1. rock-salt RbCl (Fm-3m): PBE+D3 ε_∞ 2.33; vs experimental value: electronic permittivity 2.18 (298 K)
2. CoTiO3 (R-3), on the r2SCAN+U structure: HSE06 computed smallest direct gap 3.69 eV
3. Heusler Co2FeGe (Fm-3m): LAK formation energy -0.14 eV/atom; vs experimental value: formation enthalpy -46 kJ/mol (give or take 0.022, at 298 K, by direct synthesis calorimetry)
4. chalcopyrite zinc germanium phosphide (I-42d, No. 122): LAK formation energy -0.34 eV/atom; vs experimental value: formation enthalpy -96.7 kJ/mol, or -0.251 eV/atom
5. AuCu3-type Pd₃Y: r²SCAN magnetization M 0.00 μB/atom
6. YIG (Ia-3d, No. 230): r²SCAN elastic stiffness constant C33 271 GPa, elastic stiffness constant C44 75.4 GPa, elastic stiffness constant C66 75.4 GPa; vs experimental value: C44 76.5 GPa (garnet)
7. rocksalt manganese(II) oxide (Fm-3m, No. 225): RPBE zone-centre transverse optical phonon frequency 159 cm^-1; vs experimental value: zone-centre TO phonon 262 cm⁻¹ (rocksalt, 298 K, IR reflectance)
8. LaIn3 (Pm-3m): revPBE+D3 longitudinal sound speed 3.64 km/s, transverse acoustic velocity 2.09 km/s, Debye temperature (Θ_D) 233 K; vs experimental value: Debye temperature 170 K (AuCu3 type, calorimetric, specific heat)
9. PbO (P4/nmm): HSE06+D3 computed smallest direct gap 3.31 eV; vs experimental value: smallest direct gap 2.84 eV (300 K, optical absorption)
10. cubic BaF2 (Fm-3m): RPBE volume per atom 21.4 A^3/atom; vs experimental value: volume 19.86 Å³/atom (diffraction)
11. Cu3N (Pm-3m): PBE highest Γ-point phonon frequency including LO-TO splitting 636 cm^-1, wavenumber of the LO mode at the zone centre 636 cm^-1
12. MnBr2 (P-3m1): vdW-DF-cx volume per atom 26.2 A^3/atom